{"formula": "monoclinic BaSb3", "sg": "No. 14", "xc": "HSE06 hybrid DFT", "theoretical lowest direct bandgap [eV]": 1.128}
{"formula": "Mg2Cu3SbO6", "sg": "R-3c", "case": "-2.4% biaxial strain in the (10-10) plane, other dimensions held", "xc": "HSE06 hybrid DFT", "theoretical lowest direct bandgap [eV]": 2.750}
{"formula": "tetragonal Li10SiP2Se12", "sg": "No. 105", "case": "uniaxial strain ∥ [100]: +1%", "xc": "r2SCAN meta-GGA", "theoretical lowest direct bandgap [eV]": 1.943}
{"formula": "monoclinic PtZnLu2O6", "sg": "No. 12", "case": "lattice fixed to that of La2ZnPtO6", "xc": "GGA-PBEsol", "theoretical lowest direct bandgap [eV]": 1.538}
{"formula": "cubic hafnium(IV) silicate", "sg": "No. 216", "case": "uniaxial strain ∥ [110]: -2.4%", "xc": "r2SCAN meta-GGA", "theoretical lowest direct bandgap [eV]": 5.294}
{"formula": "tetragonal sodium hexafluorotantalate", "sg": "No. 132", "xc": "HSE06 hybrid DFT", "theoretical lowest direct bandgap [eV]": 8.488, "stiffness matrix element C11 [GPa]": 47.38, "stiffness matrix element C12 [GPa]": 15.23, "stiffness matrix element C13 [GPa]": 13.75, "stiffness matrix element C33 [GPa]": 38.71, "stiffness matrix element C44 [GPa]": -2.55}
{"formula": "rhombohedral Zn5Be2S4Se3", "sg": "No. 160", "xc": "GGA-PBEsol", "theoretical lowest direct bandgap [eV]": 1.922}
{"formula": "rhombohedral HfLa2MgO6", "sg": "No. 148", "xc": "GW (G0W0@HSE06)", "theoretical lowest direct bandgap [eV]": 7.048}
{"formula": "Cu2MgGeTe4", "sg": "I-4", "xc": "HSE06 hybrid DFT", "theoretical lowest direct bandgap [eV]": 0.819, "harmonic average of the effective mass of holes over crystal directions [m_0]": 0.207}
{"formula": "rhombohedral PdSrBr6", "sg": "No. 148", "case": "uniaxial strain ∥ [1-100]: +1%", "xc": "DD-r2SCANH", "theoretical lowest direct bandgap [eV]": 2.130}
{"formula": "tetragonal Al4GaN5", "sg": "No. 82", "case": "uniaxial strain ∥ [110]: +3%", "xc": "DD-r2SCANH", "theoretical lowest direct bandgap [eV]": 5.532}
{"formula": "Y5Ga3N8", "sg": "C222", "case": "on the lattice of Sc5Ga3N8", "xc": "GGA-PBEsol", "theoretical lowest direct bandgap [eV]": 0.502}
{"formula": "tetragonal Zn3BeSe4", "sg": "No. 121", "xc": "HSE06 hybrid DFT", "theoretical lowest direct bandgap [eV]": 2.932}
{"formula": "tetragonal RbCsH2Cl4", "sg": "No. 97", "case": "at p = 0.5 GPa", "xc": "HSE06 hybrid DFT", "theoretical lowest direct bandgap [eV]": 6.719}
{"formula": "orthorhombic Pb3Mg2S3Se2", "sg": "No. 44", "case": "under biaxial strain of +2% in the (001) plane, other dimensions fixed", "xc": "HSE06 hybrid DFT", "theoretical lowest direct bandgap [eV]": 1.464, "E_strain [meV per atom]": 7.414, "mean in-plane stress (negative in compression) [GPa]": 2.431}
{"formula": "LuGa3C3", "sg": "Cc", "xc": "TASK", "theoretical lowest direct bandgap [eV]": 0.860}
{"formula": "trigonal dimagnesium silicate", "sg": "No. 164", "case": "uniaxial strain ∥ [1-100]: -1.5%", "xc": "HSE06 hybrid DFT", "theoretical lowest direct bandgap [eV]": 6.675, "median of the optical transition energies [eV]": 14.40, "experiment": "unstrained Mg2SiO4 (forsterite, Pnma): band gap 8.4 eV (single crystal)"}
{"formula": "tetragonal Hg3Be2SSe4", "sg": "No. 119", "xc": "HSE06 hybrid DFT", "theoretical lowest direct bandgap [eV]": 0.647}
{"formula": "rhombohedral VLiSe2", "sg": "No. 160", "xc": "HSE06 hybrid DFT", "theoretical lowest direct bandgap [eV]": 0.877}
{"formula": "orthorhombic Cu2Rb2STe", "sg": "No. 38", "xc": "PBE0", "theoretical lowest direct bandgap [eV]": 3.292}
{"formula": "Ba3SnTe3S", "sg": "Cm", "xc": "HSE06 hybrid DFT", "theoretical lowest direct bandgap [eV]": 1.924}
{"formula": "delafossite copper(I) gallium oxide", "sg": "No. 166", "xc": "PBE0", "theoretical lowest direct bandgap [eV]": 4.541, "experiment": "CuGaO2 (Pna21): band gap 1.47 eV (powder, diffuse reflectance absorption edge)"}
{"formula": "monoclinic SnCuYS3", "sg": "No. 11", "xc": "HSE06 hybrid DFT", "theoretical lowest direct bandgap [eV]": 2.329}
{"formula": "monoclinic AlMg2NaSeS3", "sg": "No. 8", "case": "(010) plane strained biaxially by +2%", "xc": "HSE06 hybrid DFT", "theoretical lowest direct bandgap [eV]": 4.118, "E_strain [meV per atom]": 3.473, "mean in-plane stress (negative in compression) [GPa]": 1.262}
{"formula": "rhombohedral Sc3YO6", "sg": "No. 148", "xc": "r2SCAN0", "theoretical lowest direct bandgap [eV]": 7.117, "median of the optical transition energies [eV]": 11.05}
{"formula": "monoclinic C4H10N2S4", "sg": "No. 14", "xc": "HSE06+D3(BJ)", "theoretical lowest direct bandgap [eV]": 1.627, "harmonic average of the effective mass of holes over crystal directions [m_0]": 1.302}
{"formula": "C6F8O4", "sg": "P-1", "case": "-1.5% uniaxial strain along [100]", "xc": "GLLB-SC", "theoretical lowest direct bandgap [eV]": 5.072}
{"formula": "cubic xenon", "sg": "No. 229", "case": "at p = 3 GPa", "xc": "r2SCAN+D3(BJ)", "theoretical lowest direct bandgap [eV]": 7.224, "experiment": "Xe (Fm-3m) at ambient pressure: band gap 9.28 eV (experimental value quoted from Haensel et al.)"}
{"formula": "rhombohedral LaAlO3", "sg": "R-3c", "case": "+3% shear strain between [0001] and [11-20]", "xc": "HSE12s", "theoretical lowest direct bandgap [eV]": 5.282, "median of the optical transition energies [eV]": 10.95, "experiment": "unstrained LaAlO3 (perovskite, R-3c): band gap 5.6 eV"}
{"formula": "trigonal LaPbNaBr6", "sg": "No. 143", "xc": "GW (G0W0@HSE06)", "theoretical lowest direct bandgap [eV]": 5.409}
{"formula": "monoclinic LiCsTeBr4Cl2", "sg": "No. 5", "case": "at p = 8 GPa", "xc": "HSE06 hybrid DFT", "theoretical lowest direct bandgap [eV]": 3.025, "harmonic average of the effective mass of holes over crystal directions [m_0]": 0.771}
{"formula": "Mg5TeSe4", "sg": "Immm", "case": "+2% biaxial strain in the (100) plane, other dimensions held", "xc": "HSE06 hybrid DFT", "theoretical lowest direct bandgap [eV]": 1.500, "harmonic average of the effective mass of holes over crystal directions [m_0]": 0.421, "E_strain [meV per atom]": 7.665, "mean in-plane stress (negative in compression) [GPa]": 2.800}